Computed values

Formula & Space group & Case & observed & Theory & Remark & Result \\
\hline
Ca6Cr2O & No. 225 & - & - & DFT (PBEsol) & not the ground state & DOS near EF (about ±0.2 eV) 0.750 states/eV per atom; spin polarisation of the electronic states near the Fermi level -16.76 %; G_VRH 15.96 GPa; Hill Young's modulus EH 41.14 GPa; C11 42.87 GPa; C12 27.21 GPa \\
CuIn4AlTe8 & No. 111 & - & - & PET-OMat-S (machine-learned potential) & - & C44 19.32 GPa; Hill-averaged Poisson ratio 0.256; vL (polycrystal) 2.788 km/s; transverse acoustic velocity vT in polycrystalline form 1.596 km/s; Debye temperature (elastic) 160.9 K \\
NaAuTe2 & No. 12 & - & - & DFT-LDA & doubtful: it includes the strain energy of another functional's geometry & formation energy -0.38 eV per atom \\
YGaH6 & No. 225 & - & - & HSE06 hybrid DFT & - & ρ 2.405 g/cm³; average nearest-neighbor distance 1.779 Å; a-axis length 7.691 Å; ⟨dNN⟩ (H site, 2-fold coordination) 1.923 Å \\
In2Al2B3N7 & No. 44 & - & - & vdW-DF-C09 & - & mh* (harmonic average over directions) 0.720 m_e \\
Nb3WC2N2 & No. 156 & - & - & r2SCAN meta-GGA & - & power reflection coefficient at 589 nm 45.09 %; index of refraction n for 589 nm light 4.282; index of refraction n for 193 nm light 2.228; k (193 nm) 2.395 \\
C5BCl2MnO5 & No. 43 & P = 3 GPa & C5BCl2MnO5 (Fdd2) at ambient pressure: volume = 17.30 Å³/atom (173 K, diffraction) & r2SCAN+D3(BJ) & - & volume per atom 14.2 Å3/atom \\
Ti2V2C3 & No. 160 & -2% (0001) biaxial strain & - & DFT (PBEsol) & - & volume per atom 10.1 Å3/atom \\
H8TiP2F6 & No. 164 & - & - & rev-vdW-DF2 & - & calculated band gap 4.79 eV \\
CaCoNiSn2 & No. 119 & - & - & PBEsol+DMFT & - & largest local d moment surviving at long times in the paramagnet 0.503 Bohr magnetons; maximum short-time (τ = 0) d-shell moment 1.450 Bohr magnetons; quasiparticle mass enhancement factor m*/mb 1.633 \\
PdCu4Sn & F-43m & - & - & rVV10 & - & DOS near EF (about ±0.2 eV) 0.472 states/eV per atom \\
K2NaYb3S6 & No. 12 & - & - & r2SCAN meta-GGA & doubtful & a-axis length 6.908 Å; cell parameter along the b axis 11.96 Å; average nearest-neighbor distance 2.810 Å \\